Computed values

CsTeO2F in Cm, monoclinic
functional: r2SCAN+rVV10
incompressibility: 27 GPa

Mg2MoN3 in Cmcm, orthorhombic
functional: r2SCAN
magnetic moment per atom: 0.00 Bohr magnetons per atom

Ti2Al2C in P-3m1, trigonal
functional: r2SCAN+D4
mean atomic volume: 14.1 Å³/atom

LiTiNbO5 in Cmc21
functional: r2SCAN
low-frequency dielectric constant: 24.2

α-zinc diphosphide
functional: r2SCANh
computed E_g: 2.16 eV
experiment: band gap = 2.1 eV (single crystal, indirect gap)

Sc3Au3Sb4 in I-43d, cubic, temperature: 300, bands: hse06, carriers: holes, doping: 19
functional: phonons at Γ and the response to a field (r2SCAN)
low-frequency dielectric constant used as input to AMSET: 40.5
effective polar optical phonon energy ħω_po: 18 meV

tin(II) metaphosphate (SnP2O6) in R-3, rhombohedral
functional: r2SCAN
crystallographic density D_x: 3.84 g/cm³
decomposition energy ΔE_d (compound minus competing phases): 45 meV atom⁻¹
E_coh: 5.10 eV per atom
experiment: SnP2O6 (amorphous): density = 3.38 g/cm³ (296 K)

Gd3Au5O12 in C2/c
functional: r2SCAN
modulus of rigidity: 52 GPa
elastic modulus: 138 GPa

LiCuMo2N4 in R3m, rhombohedral
functional: r2SCAN+rVV10, for the best-conducting or the mean polarisation
remark: above a zero of ε1 at 1.17 eV that is too damped to count
E_pl of the lowest plasmon mode (best-conducting or average polarization): 13.74 eV

AuAlTe2 in Pna21, orthorhombic
functional: HSE06
E_f: -0.40 eV per atom

beta-gallium(II) selenide
functional: vdW-DF-cx
crystallographic density D_x: 5.06 g/cm³
decomposition energy ΔE_d (compound minus competing phases): -67 meV atom⁻¹
experiment: density = 5.03 g/cm³ (hexagonal)

delafossite CuRhO2 in R-3m, temperature: 300
functional: Boltzmann equation in PET-MAD, on a structure that the potential relaxed and DFT didn't
relative coherence contribution to the lattice thermal conductivity at 300 K (BTE, machine-learned potential): 0.20 %
4-phonon scattering normalised by total scattering for heat-transporting modes at 300 K (phonon Boltzmann equation, MLFF): 24.9 %
phonon mean free path at 50% cumulative lattice thermal conductivity at 300 K (BTE, machine-learning potential): 66.2 nm
lattice thermal conductivity κ_a at 300 K (Boltzmann transport, ML potential): 53.26 W/(m K)
b-axis lattice thermal conductivity at 300 K (machine-learned interatomic potential, phonon BTE): 53.26 W/(m K)
κ_ph ∥ c (300 K, BTE, ML potential): 55.21 W/(m K)

SiTeSe in C2/m
functional: r2SCAN+rVV10
E_f: -0.26 eV per atom

Y5RhAu9 in Cm, monoclinic
functional: r2SCAN
room-temperature resistivity: 25.7 micro-ohm cm

Mg4B6O12Te in I-43m, cubic
functional: first-order quasi-harmonic phonons in HSE06 (with r2SCAN's k-mesh correction)
HSE06 maximum directional coefficient of thermal expansion at 300 K: 2.6 10⁻⁶/K
HSE06 maximum axial CTE magnitude at 300 K: 2.6 10⁻⁶/K

BeB2S4 in I-4, tetragonal
functional: HSEsol
E_f: -0.70 eV per atom

ScSiTe3 in R-3, rhombohedral
functional: HSE06+D3
E_f: -0.81 eV per atom

BaAg2S2(210) surface in Pnma, orthorhombic
functional: r2SCAN+rVV10
remark: perhaps lowered by a distortion
specific surface energy: 0.69 J m⁻²

InGaF6 in Fm-3m
functional: HSEsol
computed E_g: 6.69 eV

Rb6MgTl6Sn6 in R-3, rhombohedral
functional: r2SCAN
E_f: -0.22 eV per atom

β-beryllia
functional: evGW0
computed E_g: 11.08 eV
experiment: BeO (wurtzite, P63mc): band gap = 10.5 eV (approximate value)

K2LiVO4 in Pbca, orthorhombic
functional: r2SCAN
E_f: -2.39 eV per atom

Pb3Bi2Te6 in C2/m
functional: HSE06
remark: without spin-orbit coupling
computed E_g: 0.91 eV

CsGe7P15 in R3m, rhombohedral, temperature: 900, bands: hse06, carriers: electrons, doping: 19
functional: r2SCAN's bands fitted to HSE06's (with spin-orbit coupling)
electronic band gap used (HSE06 hybrid functional, spin-orbit effects included): 1.38 eV